At the r²SCAN level, Pt2Al3 [P-3m1] (P = 16 GPa) shows a ΔV/V of -7.570 %.
At the rev-vdW-DF2 level, c-silicon (remark: without LO-TO splitting) shows a highest Γ-point phonon frequency of 509 1/cm. Measurements on it find a highest zone-centre phonon of 520 cm⁻¹ (diamond cubic, single crystal, micro-Raman).
At the r²SCAN level, CaZn2Cu3 [Cmmm] shows a V/N of 15.7 Å³ per atom.
According to DFT-LDA, baddeleyite (zirconium dioxide) (+2.25% (001) biaxial strain) has an elastic strain energy of 14.94 meV atom⁻¹ and an average in-plane stress (tensile positive) of 9.141 GPa.